Simulation summary

PET-OMAD-S (machine-learned potential) predicts that F3Lu (space group Pm-3m) has a volume of 19.9 Å³ per atom.
PET-OMat-S+D3(BJ) (machine-learned potential) gives W4Se5Te3 (space group P3m1) a volume of 21.6 Å³ per atom.
PBEsol predicts that CaMgSb2 (space group I4/mmm) has a volume of 26.7 Å³ per atom.
vdW-DF-C09 predicts that NaNbS2 (space group P-6m2) has a volume of 17.7 Å³ per atom. Measurements on NaNbS2 (P63/mmc) find a volume of 17.81 Å³/atom (diffraction).